Calculated properties

tetragonal barium metatitanate by DFT-r2SCAN -> onset of strong absorption (10 per μm) 3.179 eV, reflectance at 589 nm 18.98 %, refractive index at 589 nm 2.544, extinction coefficient at 589 nm 0.000, refractive index at 193 nm 1.893, extinction coefficient at 193 nm 0.749 [measured: refractive index = 2.365 (at 546 nm)]
UAuCu4 in F-43m, +1.6% uniaxial strain along [001] by DFT (LDA) (remark: not the ground state) -> calculated band gap 0.00 eV [measured: unstrained UAuCu4 (AuBe5 type, F-43m): band gap = 0 eV (a metal, no gap)]
Sr2GaTe4 in P21/m, #11 by optB88-vdW -> density of states within about 0.4 eV of the Fermi level 0.093 states/eV per atom
CaAuZn3 in I4mm, #107 by DFT-PBEsol -> bulk modulus 70 GPa
BiAs3Se6 in P21/m, #11, (001) in-plane biaxial strain of +0.75% by DFT-PBEsol -> hole mass (harmonic mean over directions) 0.516 m_e, energy relative to the unstrained cell 0.557 meV/atom, mean in-plane stress, positive in tension 0.555 GPa
Cu4In4Se7S in Imm2, #44, under uniaxial strain of -1.2% in the [010] direction by DFT-r2SCAN (remark: doubtful: the gap is so narrow that the bands may be crossed or inverted) -> calculated smallest direct gap 0.027 eV
Sn3SeTe2 in I4/mmm by PET-MAD-S 1.6 (machine-learned potential) -> formation energy -0.31 eV per atom
Y4CNS2 in P2/m, #10, (001) in-plane biaxial strain of -0.8% by DFT-HSE06 -> volume 17.9 Å³ per atom
Al4NP2As in Pm, #6, constrained to the Ga4NP2As lattice by DFT-r2SCAN -> calculated band gap 0.22 eV
SnC2N2Se2 in P-1, #2, at 1 GPa by rev-vdW-DF2 (remark: doubtful) -> mean electron effective mass 1.28 electron masses
Ti2TaNbCo4Al4 in Cm, #8 by DFT-r2SCAN -> lattice constant a 5.857 Å, lattice constant b 8.507 Å, lattice constant c 6.794 Å, density 7.166 g/cm³, mean distance to the nearest neighbour 2.481 Å, β of the conventional cell 102.4 °
Hf2ZrN2 in R3m, #160, at 5 GPa by PET-OMat-S (machine-learned potential) -> volume 13.8 Å³ per atom
LiLuS2 in R-3m, #166, (0001) in-plane biaxial strain of -1.5% by DFT (LDA) -> hole mass (harmonic mean over directions) 0.557 m_e, energy relative to the unstrained cell 4.616 meV/atom, mean in-plane stress, positive in tension -2.452 GPa
TlNaCdS2 in P2/c, #13 by PET-MAD-S 1.6 (machine-learned potential) -> formation energy -0.72 eV per atom
Ga5BP4Sb2 in Pmm2, #25 by PET-OMat-S (machine-learned potential) -> volume 21.7 Å³ per atom
Sc2InSe in R3m by PET-OMAD-S (machine-learned potential) -> lowest optical phonon at the zone centre (negative if imaginary) 82.08 cm⁻¹
potassium trifluorocobaltate(II) (KCoF3) in P4/mmm, #123, under uniaxial strain of +1.5% in the [001] direction by DFT-r2SCAN -> volume 13.2 Å³ per atom [measured: unstrained KCoF3 (Pm-3m): volume = 13.49 Å³/atom (diffraction)]
MgMn2Hg2Te5 in Cm, #8, constrained to the MgCd2Hg2Te5 lattice by WC -> net magnetic moment 1.00 μB per atom
Sr2CN2H2 in P-3m1 by DFT-HSE06 -> volume 17.0 Å³ per atom
MgHgTe2 in C2/c, #15 by DFT-PBEsol -> hole mass (harmonic mean over directions) 0.413 m_e
ScAlO3 perovskite in Pnma by DFT-PBEsol -> onset of strong absorption (10 per μm) 5.196 eV, reflectance at 589 nm 13.87 %, refractive index at 589 nm 2.187, extinction coefficient at 589 nm 0.000, refractive index at 193 nm 2.629, extinction coefficient at 193 nm 1.315
In2Ga3AlAs6 in C222, #21, (001) in-plane biaxial strain of +3% by DFT-HSE06 -> calculated band gap 0.73 eV
ferric antimonate (FeSbO4) in I41md, #109, (001) in-plane biaxial strain of -1.2% by DFT-PBEsol -> net magnetic moment 0.00 μB per atom
zinc monoselenide (ZnSe) in P63/mmc, #194 by DFT (LDA) -> density of states within about 0.2 eV of the Fermi level 0.174 states/eV per atom, mean Fermi velocity 3.681 10⁵ m/s